DFT results

At the GGA-PBEsol level, C2SiTi in P3m1, #156 (-1.5% isotropic strain within the (0001) plane) shows a mean electron effective mass of 0.91 electron masses.
According to PBE+D3(BJ), GaIn3Se4 in Cm, #8 (ε_[010] = +1.2%, uniaxial) has an energy relative to the unstrained cell of 0.723 meV/atom and a uniaxial stress, positive in tension of 0.681 GPa.
According to rev-vdW-DF2, PbTiO3 in Pm-3m (at 5 GPa) has a volume of 12 Å³ per atom. When PbTiO3 (P4mm) at ambient pressure is measured, the volume is 12.63 Å³/atom (diffraction).
According to HSE06@PBE, Ge3N4 in I-43d has a theoretical band gap of 3.3 eV.
According to GGA-PBEsol, La3Sc2N5 in C2/m (at 6 GPa) has a volume of 15 Å³ per atom.
According to LDA, GeSi7 in R3m, #160 (-1% isotropic strain within the (0001) plane) has a strain normal to the (0001) plane of 0.444 %.
At the GGA-PBEsol level, NbRe3 in Cmmm, #65 shows a density of 17.76 g/cm³, a mean distance to the nearest neighbour of 2.678 Å, a lattice constant a of 3.124 Å, a lattice constant b of 4.412 Å, a lattice constant c of 8.840 Å and a mean distance from the Re site to its first shell of neighbours of 2.840 Å.
At the LDA level, AgCuO in Cmme, #67 (ε_[001] = +3.6%, uniaxial) (remark: doubtful: it relaxed to a cell whose proportions differ from the given one's by over 8%) shows an energy relative to the unstrained cell of 0.447 meV/atom and a uniaxial stress, positive in tension of 0.287 GPa.